First-principles data

Formula & Space group & System & Method & Remark & Result & measured \\
\hline
NbTiN₂ & I4₁/amd & - & PBE & doubtful: it includes the strain energy of another functional's geometry & energy per atom referenced to the C2/m structure -0.35 meV/atom & - \\
FeNbSb & F4̄3m & uniaxial ε_[001] = +4.5%, ε⊥ = 0 & PBEsol & - & ΔE vs. the undeformed cell 32.84 meV/atom; uniaxial tensile stress (negative in compression) 12.98 GPa & - \\
HfPbO₃ & Amm2 & (100)-plane biaxial strain: +1.2% & PBEsol & - & hole eff. mass (directional harmonic avg.) 0.577 m_0; ΔE vs. the undeformed cell 3.289 meV/atom; mean in-plane normal stress in the tension-positive convention 3.231 GPa & - \\
B2 ZnAu & Pm3̄m & - & r2SCAN & - & atomic volume 16 Å³ per atom & volume 15.48 Å³/atom (diffraction) \\
alpha-SnCsI₃ & - & - & PBE & - & calculated bandgap 0.5 eV & - \\
ReWSe₄ & P6̄m2 & P = 1 GPa & PBE+D3(BJ) & - & electronic density of states near the Fermi level (within about 0.2 eV) 0.550 states/eV per atom; maximum local spin moment 0.001 μ_B & - \\
GeBi₂Te₄ & R3̄m & - & PBE & - & density ρ 7.405 g cm⁻³; average distance from each atom to its closest neighbor 3.053 Å; unit-cell edge length a 4.376 Å; c lattice constant 40.61 Å; mean distance between the bismuth site and the 6 closest atoms 3.307 Å & density 7.512 g/cm³ (trigonal, X-ray density), a = 4.324, c = 41.38 Å (hexagonal) \\
W₃NbS₈ & Imm2 & (010)-plane biaxial strain: -1% & GFN1-xTB (tight binding) & - & atomic volume 17 Å³ per atom & - \\
MoO₂ & Fm3̄m & - & rev-vdW-DF2 & - & magnetic moment 0.7 μB per atom & - \\
α-Li₂O & - & (110)-plane biaxial strain: +2.4% & HSE06+D3(BJ) & - & calculated minimum direct energy gap 6.745 eV & - \\
AlIn₃B₂N₆ & Cm & - & LAK & - & hole eff. mass (directional harmonic avg.) 0.417 m_0 & - \\
TaMo & Cmmm & - & MACE-MPA-0 (machine-learned potential) & - & formation energy from the elements -0.1 eV/atom & - \\
InSc₅N₆ & P3̄m1 & - & MACE-MPA-0 (machine-learned potential) & - & elastic constant C44 115.8 GPa; Poisson's ratio (Voigt–Reuss–Hill average) 0.210; longitudinal sound velocity vl (polycrystalline) 8.512 km/s; vt (polycrystal) 5.156 km/s; Debye temperature ΘD from the average sound velocity 746.1 K & - \\
ZrSnSi₂O₈ & I4̄m2 & - & PBEsol & - & formation energy from the elements -2.7 eV/atom & - \\
Si2CGe & P3m1 & +1% biaxial strain in the (0001) plane & PBEsol & - & strain along the (0001) plane normal -0.601 % & - \\
RuZrPb₂O₆ & P4/mmm & - & PBEsol & doubtful & formation energy from the elements -1.8 eV/atom & - \\
ordered W₀.₇₅Mo₀.₂₅Se₂ & P6̄m2 & - & PBEsol & doubtful: it includes the strain energy of another functional's geometry & formation energy from the elements -0.6 eV/atom & - \\
B2NP & Cm & - & PBE+D3 & - & bulk modulus B0 186 GPa & - \\
Ba3Hf2TiO9 & P4/mmm & - & PBEsol & - & formation energy from the elements -3.3 eV/atom & - \\
ZnMnNa₂P₂ & P4̄m2 & - & PBE & - & atomic volume 19 Å³ per atom & - \\
Ti2CoCu & Pm & - & PBEsol & - & density ρ 6.849 g cm⁻³; average distance from each atom to its closest neighbor 2.529 Å; unit-cell edge length a 2.786 Å; b-axis lattice constant 4.223 Å; c lattice constant 4.496 Å; interaxial angle β in the conventional cell 90.25 degrees & - \\
T′-phase CuPr₂O₄ & - & (001)-plane biaxial strain: +2.4% & PBE & - & electronic density of states near the Fermi level (within about 0.2 eV) 1.731 states/eV per atom; degree of spin polarisation around EF 95.18 %; maximum local spin moment 1.716 μ_B; ΔE vs. the undeformed cell 16.42 meV/atom; mean in-plane normal stress in the tension-positive convention 8.251 GPa & unstrained CuPr2O4 (I4/mmm): ordered moment 0.45 μB (single crystal, for Cu, 20 K, single-crystal neutron diffraction) \\
Mg3In2N4 & C2/c & - & HSE06@PBE & - & calculated minimum direct energy gap 1.110 eV & - \\
Al₂Y₂GeSi & Amm2 & P = 4 GPa & PET-OMAD-S (machine-learned potential) & - & atomic volume 19 Å³ per atom & - \\